First-principles data

| formula | symmetry | system | experimental value | theory | remark | volume [Å³/atom] |
|---|---|---|---|---|---|---|
| SrPbZrVO6 | F-43m | - | - | PBEsol | - | 13 |
| tetragonal Ca7Bi3O2 (calcium bismuth oxide) | I4/mmm | under biaxial strain of +0.8% in the (001) plane | - | r2SCAN | - | 25 |
| tetragonal Nb-V-Rh compound Nb4VRh5 | P4/mmm | under biaxial strain of +0.75% in the (001) plane | - | r2SCAN | - | 15 |
| α-PbO2-type MgH2 | - | +0.8% [010] uniaxial strain | unstrained MgH2 (P42/mnm): volume = 10.27 Å³/atom (diffraction) | r²SCAN+D4 | - | 10 |
| tetragonal Bi1 Lu2 N1 | P4/nmm | - | - | r²SCAN+SOC | - | 22 |
| rhombohedral TiSnTaS6 (titanium tin tantalum sulfide) | R3 | under biaxial strain of +0.8% in the (0001) plane | - | HSE06+D3(BJ) | - | 20 |
| monoclinic C2H4N2Se2 | P21/c | at p = 1 GPa | - | r²SCAN+D3(BJ) | - | 12 |
| orthorhombic Nb-Au compound Nb4Au | Fmmm | +1.2% [001] uniaxial strain | - | PBEsol | - | 17 |
| trigonal Al1 As1 In2 N2 | P3m1 | - | - | PET-OMat-S (machine-learned potential) | - | 18 |
| MnBi2O6 | P-31m | - | - | r2SCAN | not the ground state | 13 |
| TiMnTe4 | C2/m | -0.8% biaxial strain in the (100) plane | - | rev-vdW-DF2 | - | 26 |
| In6TaVO8 | Pmm2 | +1.6% biaxial strain in the (001) plane | - | HSE06 | - | 20 |
| orthorhombic Sr3Cu2O5 (strontium copper oxide) | Cmmm | - | - | SevenNet-l3i5 (machine-learned potential) | - | 14 |
| hexagonal SnGe (tin germanide) | P63mc | - | - | r2SCAN | - | 29 |
| C5H5Cl3Zr | P21/m | at 1.5 GPa | - | r²SCAN+D3(BJ)-ATM | - | 13 |
| monoclinic Al2 Ga1 In5 N2 P6 | Cm | -2% [001] uniaxial strain | - | PBEsol | - | 21 |